## ordered AlAs₀.₃₇₅Sb₀.₆₂₅ (R3m), at p = 4 GPa
HSE06 results
computed band gap Eg: 1.19 eV

## yttrium fluoride (YF₃) (Pmmn)
mTASK results
computed band gap Eg: 9.23 eV

## BaSc₂Te₄O₁₂ (P1̄)
HSE06 results
computed band gap Eg: 4.86 eV

## RbCuF6 (R-3), on the lattice of RbAuF6
evGW0@r2SCAN results
computed band gap Eg: 5.13 eV

## BaSr3O8 (Fmmm)
r²SCAN results
computed band gap Eg: 2.61 eV

## LiNbO3-type lithium tantalate, +2.25% shear, axes [0001] and [112̄0]
PBEsol0 results
computed band gap Eg: 5.97 eV
experimental value: unstrained LiTaO3 (R3c): band gap 4.8 eV (powder, UV-vis diffuse reflectance)

## CuAgZnSiSe2Te2 (C2)
r²SCAN results
computed band gap Eg: 0.39 eV

## ordered WSe₁.₂Te₀.₈ (P3̄m1), fixed Pt₅Se₆Te₄ cell
HISS results
computed band gap Eg: 0.00 eV

## MgAl10O16 (R3m), -0.8% uniaxial strain along [1-100]
GW (G₀W₀@r2SCAN) results
computed band gap Eg: 7.63 eV

## gold (Au) (R3̄m)
HSE03+SOC results
computed band gap Eg: 0.00 eV
experimental value: Au (Fm-3m): band gap 0 eV (a metal, no gap)

## BaSrHf₂O₆ (Fm3̄m)
DD-PBE0 results
computed band gap Eg: 5.82 eV

## chalcopyrite magnesium germanium phosphide, at p = 3 GPa
DD-RSH-CAM results
computed band gap Eg: 2.00 eV
experimental value: MgGeP2 (sphalerite, F-43m) at ambient pressure: band gap 2.0 eV

## NiFe₂Se₄ (C2/m), (001) biaxial strain, ε = -2.25%
LDA+SOC results
computed band gap Eg: 0.00 eV

## Si₃As₄ (P4̄3m), -3% uniaxial strain parallel to [111]
PBE0 results
computed band gap Eg: 1.45 eV

## Cu₆InGe (P4/mmm)
rMS-RPBEl results
computed band gap Eg: 0.00 eV

## TaW4Ru4 (I4/mmm)
HISS results
computed band gap Eg: 0.00 eV